When rock-salt indium(III) nitride (Fm-3m) (sheared by +4.5% between the [110] and [001] axes) is calculated with r2SCAN meta-GGA, the lowest optical phonon at the zone centre (negative if imaginary) is 280.7 cm⁻¹.

We ran HSE06 hybrid DFT on Cs2SrSn2SeS3 (Cm) and found that its mean distance from Se to its nearest neighbour is 2.776 Å and its mean distance from S to its nearest neighbour is 2.553 Å.

We ran DFT (PBEsol) on Mg2CuGaSe4 (I-42m) and found that its hole mass (harmonic mean over directions) is 0.423 m_e, its shear modulus (Hill average) is 19.79 GPa, its Young's modulus (Hill average) is 53.25 GPa, its elastic constant C11 is 72.10 GPa and its elastic constant C12 is 50.07 GPa.

We ran DFT (PBEsol) on BeZn4SeTe4 (Imm2) and found that its formation energy is -0.42 eV per atom.

When Ga3AlN2SbP (Cm) is calculated with HSE06 hybrid DFT, the formation energy is -0.11 eV per atom.

We ran WC on B19 MoRh (Pmma) and found that its density of states within about 0.2 eV of the Fermi level is 0.773 states/eV per atom and its mean Fermi velocity is 5.164 10⁵ m/s.

When Hf2RuZn (P4/mmm) is calculated with r2SCAN meta-GGA, the formation energy is -0.52 eV per atom.

When Cs2MoCl5 (P4/mmm) is calculated with r2SCAN meta-GGA (remark: not the ground state), the calculated band gap is 0.87 eV.

We ran r2SCAN meta-GGA on SrScAgTe3 (Cmcm) and found that its volume is 29.4 Å³ per atom.

We ran r2SCAN meta-GGA on MoAlO4 (Cmmm) (with the lattice vectors of MoInO4) (remark: doubtful: differences from other cells or methods may come from unequal k-meshes, smearings or other settings) and found that its largest spin moment on one atom is 0.707 μB.

We ran DFT (PBEsol) on α-cadmium diphosphide (under uniaxial strain of -1.5% in the [010] direction, other dimensions fixed) and found that its lowest optical phonon at the zone centre (negative if imaginary) is 56.15 cm⁻¹, its mean electronic relative permittivity is 10.05 and its long-wavelength refractive index (mean over directions) is 3.171. In the lab, unstrained CdP2 (P43212) shows a refractive index of 3.281 (single crystal, at 632.8 nm, along c, 293 K). In the lab, unstrained CdP2 (tetragonal) shows an electronic permittivity of 7.7 (single crystal, along c, 300 K, infrared reflectivity oscillator fit).

When Tl2PbGeBr6 (R3) is calculated with HSE06 hybrid DFT, the calculated band gap is 2.86 eV.